Calculated properties

## LiAg3Mn2O6 in C2/m
r²SCAN+U results
calculated band gap: 1.2 eV

## K₂CuAuCl₆ in C2/m
HSE06 results
calculated band gap: 0.5 eV

## AgAuBr₄ in Ibam, spin-paired calculation
r²SCAN+rVV10 results
calculated band gap: 0.6 eV

## Sr₂CaMoO₆ in Pmmn
HSE06 results
calculated band gap: 3.4 eV
experimental value: Sr2CaMoO6 (P21/c): optical gap 2.7 eV (at room temperature, from the onset of optical absorption)

## Ca₂BN₂(N₃) in Pmmm
HSE06 results
calculated band gap: 3.5 eV

## Sr₂AgO₂Br in R3̄m
r²SCAN+rVV10 results
calculated band gap: 3.2 eV

## CuCrO(PO₄) in C2/c
r²SCANh results
calculated band gap: 2.4 eV

## LiWO₂ in P1̄
r2SCAN results
calculated band gap: 1.1 eV